{"formula": "tin(IV) selenide", "sg": "P6₃mc, #186", "case": "using the SnS₂ cell parameters", "xc": "PBE+D3(BJ)", "stiffness matrix element C44 [GPa]": 21.64}
{"formula": "lutetium tantalate", "sg": "I-4m2, #119", "xc": "MACE-MPA-0 (machine-learned potential)", "stiffness matrix element C44 [GPa]": 31.11, "ν_VRH": 0.369, "isotropic aggregate V_P [km s⁻¹]": 5.401, "speed of sound (shear waves, polycrystal) [km s⁻¹]": 2.459, "Debye characteristic temperature from elastic data [K]": 338.8}
{"formula": "Al₃O₆Sc", "sg": "R3, #146", "case": "(0001) in-plane biaxial strain of -1.5%", "xc": "DFT-LDA", "average volume per atom [Å3/atom]": 8.8}
{"formula": "α-germanium(IV) nitride", "case": "(0001) biaxial strain, ε_∥ = -2.4%, ε_⊥ = 0", "xc": "r2SCAN meta-GGA", "lowest zone-centre optic mode frequency (negative when imaginary) [1/cm]": 112.8, "mean high-frequency relative permittivity": 4.656, "static refractive index n(0) averaged over directions": 2.158, "linear birefringence (e-ray index minus o-ray index)": 0.022, "experiment": "unstrained Ge3N4 (Fd-3m): refractive index = 2.4 (Brillouin scattering combined with laser ultrasonics)"}
{"formula": "Ge₂HfN₄", "sg": "P2₁/m, #11", "xc": "DFT (PBE)", "⟨d⟩ from the Hf site to its 4 NNs [Å]": 2.062}
{"formula": "FeO₃Ti", "sg": "R3m, #160", "xc": "PET-OMat-S (machine-learned potential)", "maximum phonon frequency at Γ (simulation cell) [1/cm]": 844.6}
{"formula": "indium bismuthide", "sg": "P4/nmm, #129", "case": "+2.4% [001] uniaxial strain", "xc": "PET-OMat-S (machine-learned potential)", "lowest zone-centre optic mode frequency (negative when imaginary) [1/cm]": 31.82}
{"formula": "Lu₃O₇Ta", "sg": "Cmmm, #65", "xc": "SevenNet-l3i5 (machine-learned potential)", "E_f [eV per atom]": -3.39}
{"formula": "Pd3P", "sg": "Pnma", "case": "+0.8% uniaxial strain along [010]", "xc": "AM05", "near-Fermi-level density of states (DOS, window half-width ≈ 0.4 eV) [states/eV per atom]": 0.384}
{"formula": "CN₂Ta₃", "sg": "Amm2, #38", "case": "+1.5% [010] uniaxial strain", "xc": "DFT (PBEsol)", "cell parameter a [Å]": 5.810, "b [Å]": 9.131, "length of lattice vector c [Å]": 5.220, "calculated density [g/cm³]": 13.98, "avg. NN distance r_NN [Å]": 2.085, "shortest center-to-vertex distance in the N coordination polyhedron [Å]": 2.033}
{"formula": "LiZn", "sg": "R-3m, #166", "case": "P = 6 GPa", "xc": "DFT (PBEsol)", "cell parameter a [Å]": 2.607, "length of lattice vector c [Å]": 13.12, "calculated density [g/cm³]": 4.667, "avg. NN distance r_NN [Å]": 2.607, "shortest center-to-vertex distance in the Zn coordination polyhedron [Å]": 2.607, "maximum distance from Zn to its first-shell neighbors [Å]": 2.654}
{"formula": "AsBGa₂N₄", "sg": "Pm, #6", "xc": "WC", "computed band gap [eV]": 0.38}
{"formula": "ordered Ba₀.₅Sr₀.₅ZrO₃", "sg": "P4/mmm, #123", "case": "(001) in-plane biaxial strain of +3.6%", "xc": "DFT (PBE)", "computed band gap [eV]": 2.92}
{"formula": "Cu", "sg": "Fm-3m", "xc": "vdW-DF", "average volume per atom [Å3/atom]": 12.5, "experiment": "volume = 11.81 Å³/atom (diffraction)"}
{"formula": "Ni₂PdPt", "sg": "C2/m, #12", "xc": "BLYP", "total magnetic moment per atom [μB/atom]": 0.53}
{"formula": "PbSb2O6-type CaSb2O6", "sg": "P-31m", "case": "+1.6% biaxial strain in the (10-10) plane", "xc": "CHGNet 0.3.0 (machine-learned potential)", "average volume per atom [Å3/atom]": 14.1, "experiment": "unstrained CaSb2O6 (P-31m): volume = 13.27 Å³/atom (294 K, diffraction)"}
{"formula": "ordered Sn₀.₅Ge₀.₂₅Si₀.₂₅O₂", "sg": "Cmm2, #35", "case": "(010) in-plane biaxial strain of -2.4%", "xc": "DFT (PBE)", "hole eff. mass (directional harmonic avg.) [m_e]": 1.619}
{"formula": "H2SeO4", "sg": "P212121", "case": "-0.5% uniaxial strain along [010]", "xc": "r²SCAN+D3(BJ)", "remark": "doubtful", "hole eff. mass (directional harmonic avg.) [m_e]": 4.742}
{"formula": "Al₂InLa₂Sb", "sg": "Imm2, #44", "case": "(001) in-plane biaxial strain of -3%", "xc": "PET-OMat-S (machine-learned potential)", "strain energy per atom [meV per atom]": 13.24, "average in-plane stress (tensile positive) [GPa]": -2.736}
{"formula": "β-LiAl", "sg": "Fd-3m", "case": "-1% biaxial strain in the (111) plane", "xc": "DFT (PBE)", "remark": "without LO-TO splitting", "highest phonon wavenumber at q = 0 (without LO–TO splitting) [1/cm]": 394}
{"formula": "ordered Ge₀.₅Si₀.₅O₂", "sg": "Cmmm, #65", "xc": "PET-OMAD-S (machine-learned potential)", "average volume per atom [Å3/atom]": 8.6}
{"formula": "ordered W₀.₅Mo₀.₅SiC₂", "sg": "P3m1, #156", "case": "(0001) biaxial strain, ε_∥ = +1%, ε_⊥ = 0", "xc": "DFT (PBEsol)", "avg. NN distance r_NN [Å]": 1.929, "shortest center-to-vertex distance in the W coordination polyhedron [Å]": 2.013, "maximum distance from W to its first-shell neighbors [Å]": 2.106}
{"formula": "Co2Cu", "sg": "I4/mmm", "xc": "DFT (PBEsol)", "E_f [eV per atom]": 0.82}
{"formula": "Sr2RuNbO6", "sg": "P4/mmm", "xc": "SevenNet-0 (machine-learned potential)", "bulk modulus [GPa]": 158}